Calculated properties

Within DFT-PBEsol, Sr₂RbO₆I (space group R-3) is found to have a CBM effective mass of 0.56 m₀.
Within optB88-vdW, Ga₃AgBa (space group I4mm) is found to have a formation energy from the elements of -0.42 eV/atom.
Bi4Al3GaO12 (space group P-1) was studied in B3LYP, where its V/N equals 11.3 Å3/atom.
Ta3W5 (space group Pmm2) was studied in PET-OMAD-S (machine-learned potential), where its K0 equals 257 GPa.
Ga₂CuLiSe₂S₂ (space group C2) (biaxially strained by -2.4% in the (010) plane) was studied in DFT-HSE06, where its maximum distance from Ga to its first-shell neighbors equals 2.399 angstrom and its out-of-plane strain normal to (010) equals 2.658 %.
Within AM05, ordered SrRu₂GeAs₀.₅P₀.₅ (space group Amm2) is found to have a density of states within about 0.4 eV of the Fermi energy of 0.469 states/eV per atom.
V₃NbIr₄ (space group I4/mmm) was studied in SevenNet-0 (machine-learned potential), where its formation energy from the elements equals -0.50 eV/atom.
Within r2SCAN+rVV10, CoTi₅ (space group P4/mmm) is found to have a formation energy from the elements of -0.10 eV/atom.
ordered In₀.₄Ga₀.₄Al₀.₂As₀.₄P₀.₆ (space group Cm) was studied in DFT-r2SCAN, where its average ε∞ equals 9.794 and its directionally averaged long-wavelength refractive index equals 3.130.
TaCuAg₂Te₄ (space group P-42m) was studied in rev-vdW-DF2, where its harmonic average of the effective mass of holes over crystal directions equals 0.540 m₀.
chalcopyrite zinc germanium diarsenide (biaxially strained by +2.4% in the (110) plane) was studied in PET-OMat-S (machine-learned potential), where its lowest optical phonon frequency at Γ (imaginary shown as negative) equals 72.66 cm⁻¹.
Within DFT (LDA), loellingite iron diarsenide is found to have a calculated band gap Eg of 0.21 eV. As measured, it has a band gap of 0.2 eV (marcasite).
BiNbO4 (space group I41/a) was studied in SevenNet-0 (machine-learned potential), where its V/N equals 13.8 Å3/atom. Measurements on BiNbO4 (P-1) find a volume of 13.55 Å³/atom (diffraction).
Within DFT-HSE06, RhScLi₂O₄ (space group P2/m) is found to have a calculated lowest direct band-gap energy E_dir of 3.153 eV.
Within MN12-L, Ag₂PdLa (space group R3m) is found to have a density of states within about 0.2 eV of the Fermi energy of 0.484 states/eV per atom and an average band velocity magnitude at EF of 5.231 10⁵ m/s.
ordered In₀.₈Al₀.₂Bi (space group I-4) was studied in SevenNet-0 (machine-learned potential), where its shear modulus (VRH average) equals 10.27 GPa, its Hill-averaged Young's modulus equals 27.82 GPa, its elastic stiffness c11 equals 43.81 GPa, its elastic stiffness c12 equals 24.96 GPa, its elastic stiffness c13 equals 26.59 GPa and its elastic stiffness c33 equals 41.86 GPa.